First-principles data

Measurements on ZnV2O6 (C2) find an optical gap of 2.09 eV (from a Tauc plot for an indirect gap, at an unstated temperature, by diffuse reflectance, on a powder). We ran optB86b-vdW on ZnV2O6 (space group C2) (-1% uniaxial strain along [100]) and found that its calculated band gap is 2.51 eV.

When MnFePtNi (space group Pmmm) is calculated with AM05, the calculated band gap is 0.00 eV.

When Al2BAs3 (space group Imm2) (+1.5% shear strain between [001] and [100]) is calculated with HSE06 hybrid DFT, the calculated band gap is 1.41 eV.

In the lab, unstrained MgSe (zinc blende, F-43m) shows a band gap of 4.05 eV (300 K). We ran GLLB-SC on zinc blende magnesium selenide (space group F-43m) (applied [001]–[110] shear of +3.38%) and found that its calculated band gap is 4.81 eV.

When Cd5Zn2Se2Te5 (space group R3m) is calculated with r2SCAN meta-GGA, the calculated band gap is 0.66 eV.

When C10H10Br2N2 (space group P-1) (external pressure of 3 GPa) is calculated with EV93, the calculated band gap is 0.86 eV.

We ran HSE06 hybrid DFT on MgMn2Hg2Te5 (space group Cm) and found that its calculated band gap is 1.18 eV.

Experiment gives Sc2Se3 (Fddd) a band gap of 2.13 eV. We ran HSE12s on scandium(III) selenide (space group Fddd) and found that its calculated band gap is 1.57 eV.